Calculated properties

## Zr2Co2Cu (C2/c)
r²SCAN+rVV10 results
remark: doubtful: it includes the strain energy of another functional's geometry
formation enthalpy: -0.15 eV/atom

## orthorhombic CrNi3As2 (Ibam, #72)
DFT (r2SCAN) results
formation enthalpy: -0.13 eV/atom

## BiSeBr (P3m1)
OFR2 results
remark: doubtful: it includes the strain energy of another functional's geometry
formation enthalpy: -0.68 eV/atom

## tetragonal Cu9Ni2Au (P4/mmm, #123)
r²SCAN-L results
formation enthalpy: 0.00 eV/atom

## orthorhombic Mo3VS8 (Cmcm, #63)
MS-PBEl results
remark: doubtful: it includes the strain energy of another functional's geometry
formation enthalpy: -0.77 eV/atom

## orthorhombic MgLaLuO4 (Aem2, #39)
SCAN results
remark: doubtful: it includes the strain energy of another functional's geometry
formation enthalpy: -3.50 eV/atom

## PbBiSbTe4 (P21/m)
r²SCAN+rVV10 results
formation enthalpy: -0.28 eV/atom

## orthorhombic Fe2PtNiSi4 (Amm2, #38)
DFT-PBEsol results
formation enthalpy: -0.49 eV/atom

## cubic V6RuPd (Pm-3, #200)
DFT-PBEsol results
formation enthalpy: -0.22 eV/atom

## La4Sc3InO12 (P-1)
MACE-MPA-0 (machine-learned potential) results
formation enthalpy: -3.44 eV/atom

## rhombohedral Hg2Zn5S7 (R3m, #160)
PET-OMAD-S (machine-learned potential) results
formation enthalpy: -0.62 eV/atom

## orthorhombic Al7P3As3Sb (Imm2, #44)
DFT-PBEsol results
formation enthalpy: -0.42 eV/atom

## orthorhombic Ti2N2BrI (Pmm2, #25)
r²SCAN+D3(BJ) results
formation enthalpy: -1.62 eV/atom

## FeMnPt4Ni4 (P4mm)
rMS-RPBEl results
remark: not the ground state; doubtful: it includes the strain energy of another functional's geometry
formation enthalpy: -0.19 eV/atom

## Cr2NiPt5 (I4/mmm)
DFT (LDA) results
remark: doubtful: it includes the strain energy of another functional's geometry
formation enthalpy: -0.15 eV/atom

## rhombohedral Zr5Se8 (R-3m, #166)
MACE-MPA-0 (machine-learned potential) results
formation enthalpy: -1.36 eV/atom

## orthorhombic Ba2LaAcO4I2 (Amm2, #38)
DFT-PBEsol results
formation enthalpy: -2.93 eV/atom

## HMgOF (Pmn21)
DFT-PBEsol results
formation enthalpy: -2.49 eV/atom

## monoclinic In3AsS3 (Cm, #8)
MACE-MPA-0 (machine-learned potential) results
formation enthalpy: -0.44 eV/atom

## monoclinic MgCd2Hg2S5 (C2/m, #12)
DFT (LDA) results
remark: doubtful: it includes the strain energy of another functional's geometry
formation enthalpy: -0.80 eV/atom

## monoclinic Zr3HfSe2Te6 (P2/m, #10)
PET-OMAD-S (machine-learned potential) results
remark: doubtful: it includes the strain energy of another functional's geometry
formation enthalpy: -0.98 eV/atom

## cubic SrSnS3 (Pm-3m, #221)
MACE-MPA-0 (machine-learned potential) results
formation enthalpy: -0.81 eV/atom

## rhombohedral SnAu (R-3m, #166)
OFR2 results
formation enthalpy: -0.13 eV/atom
experiment: SnAu (P63/mmc): formation enthalpy -0.158 eV per atom (at 273 K, by metal solution calorimetry)

## C5Br8F4N2O (C2/c)
rVV10 results
formation enthalpy: -0.02 eV/atom

## monoclinic VWS4 (C2/m, #12)
vdW-DF2 results
remark: doubtful: it includes the strain energy of another functional's geometry
formation enthalpy: -0.88 eV/atom

## trigonal In2AlN3 (P3m1, #156)
DFT (LDA) results
remark: doubtful: it includes the strain energy of another functional's geometry
formation enthalpy: -0.62 eV/atom

## tetragonal Y2Pt2In (P4/mbm, #127)
DFT-PBEsol results
formation enthalpy: -1.08 eV/atom

## trigonal GaAl3SbAs3 (P3m1, #156)
PET-OMAD-S (machine-learned potential) results
formation enthalpy: -0.29 eV/atom

## tetragonal Ti4RuRh (P4/mmm, #123)
PET-OMat-S (machine-learned potential) results
formation enthalpy: -0.57 eV/atom

## rhombohedral LaAlSe3 (R-3c, #167)
DFT (r2SCAN) results
formation enthalpy: -1.54 eV/atom

## CaPt2As (I-42d)
hybrid DFT (HSE06) results
formation enthalpy: -0.69 eV/atom

## rhombohedral ordered In0.5Al0.5Te (R3m, #160)
DFT (r2SCAN) results
formation enthalpy: -0.36 eV/atom